First-principles data

formula & space group & system & functional & remark & result & expt. \\
\hline
In$_5$GaP$_6$ & P$\bar{4}$m2 & - & DFT-PBEsol & - & direction-averaged hole mass m$_h$ (harmonic mean) 0.126 m0 & - \\
Cr$_2$CN & R$\bar{3}$m & no spin & DFT-PBE & - & unit-cell parameter a 2.872 Å; c-axis lattice parameter 14.06 Å; mass per unit volume 6.446 g/cm3; mean nearest-neighbour (NN) spacing 2.018 Å & - \\
TiPt2NiSi4 & Pm & -1% uniaxial strain along [010] & DFT (LDA) & - & density of electronic states g(E) within roughly 0.2 eV on either side of the Fermi level 0.581 states/eV per atom & - \\
LiBiO$_3$ & R$\bar{3}$c & - & SevenNet-l3i5 (machine-learned potential) & - & compression modulus 96 GPa & - \\
gamma-TiCu & P4/nmm & - & DFT-PBEsol & without LO-TO splitting & highest phonon wavenumber at q = 0 (without LO–TO splitting) 310 1/cm & - \\
InSb$_3$Se$_2$Te$_4$ & Pm & - & PET-MAD-S 1.6+D3(BJ) (machine-learned potential) & - & shear modulus (VRH average) 17.03 GPa; polycrystalline Young's modulus (Hill) 43.09 GPa; Poisson's ratio (Voigt–Reuss–Hill average) 0.265 & - \\
AuInO$_2$ & P6$_3$/mmc & - & SevenNet-0 (machine-learned potential) & - & formation energy from the elements -1.02 eV atom⁻¹ & - \\
CdCoO3 & P4/mmm & at 6 GPa & PET-OMat-S (machine-learned potential) & - & V/N 10.4 Å³ per atom & - \\
Ga$_5$AlAs$_5$Bi & P3m1 & - & DFT-PBE & - & V/N 25.4 Å³ per atom & - \\
ordered Hf$_{0.5}$Zr$_{0.5}$SiO$_4$ & I$\bar{4}$m2 & -3% biaxial strain in the (001) plane & DFT-PBEsol & - & ε$_⊥$ (normal to the (001) plane) 2.212 % & - \\
InGaN2 & P3m1 & P3m1 order with 38% unlike pairs & HSE06@PBE & - & calculated energy gap 1.34 eV & In0.5Ga0.5N (alloy, wurtzite, P63mc): band gap = 1.75 eV (film, 295 K, optical absorption) \\
ordered Mo$_{0.5}$W$_{0.5}$ & Cmmm & - & DFT-r2SCAN & - & density of electronic states g(E) within roughly 0.2 eV on either side of the Fermi level 0.477 states/eV per atom; average Fermi velocity 8.068 10⁵ m/s & - \\